First-principles data

We ran M06-SX on Al₂PAsO₈ (space group Cmmm) (on the lattice of Al2PSbO8) and found that its calculated smallest direct gap is 3.535 eV.
When InP (P63mc) is measured, the band gap is 1.42 eV (nanostructure, 300 K, photoluminescence). We ran PBEsol on WZ indium phosphide (-1.6% biaxial strain in the (11-20) plane) and found that its calculated smallest direct gap is 0.698 eV.